Computed values

compound	space group	system	functional	volume per atom [Å3/atom]	measured
Nb3Co2Ga3	P-62m, hexagonal	-	DFT (r2SCAN)	15.1	-
Ag3SbO4	P-43n, cubic	uniaxial strain ε = -1% along [110]	DFT (r2SCAN)	15.4	-
Mg3Pt2Ag	P4/mmm	-	SevenNet-l3i5 (machine-learned potential)	16.8	-
Y3Ru2Au	P4/mmm	-1.5% uniaxial strain along [100]	hybrid DFT (HSE06)	20.5	-
Sb2Se2BrCl	Pm, monoclinic	-	r2SCAN+D3(BJ)	29.1	-
In2AlSbAs2	P3m1, trigonal	-	DFT (r2SCAN)	28.6	-
CsKH2I4	I422, tetragonal	pressurized to 1 GPa	hybrid DFT (HSE06)	36.8	-
LiBaAs	P4/nmm, tetragonal	-	vdW-DF3-opt1	25.6	-
silicon(IV) selenide (SiSe2)	I-42d, tetragonal	biaxially strained by +3.6% in the (001) plane	PET-OMat-S (machine-learned potential)	28.9	unstrained SiSe2 (Ibam): volume 28.28 Å³/atom (diffraction)
LiNbO3	P4mm	-	AM05	12.6	LiNbO3 (R3c): volume 10.62 Å³/atom (293 K, diffraction)
PdTeSe	P2_1/c, monoclinic	uniaxial strain ε = +0.8% along [010]	r2SCAN+rVV10	22.6	-
Sc2CS	R3m, rhombohedral	biaxially strained by -1% in the (0001) plane	SevenNet-0 (machine-learned potential)	15.0	-
WZnAl2	Fmmm, orthorhombic	-	DFT (r2SCAN)	14.6	-
Ag2Al	P21/m	-	DFT (LDA)	15.7	-
LiCuS	P-6m2	-	SG4	15.1	-
PInO3	Cmc2_1, orthorhombic	-	r2SCAN+D3(BJ)-ATM	13.3	-